First-principles data

Q: What does HSEsol give for orthorhombic bismuth selenoiodide (BiSeI) [#62]?
A: The computed direct gap E_g,dir is 2.207 eV.
As measured, BiSeI (Pnma) has a smallest direct gap of 1.39 eV (film, room-temperature photoluminescence peak).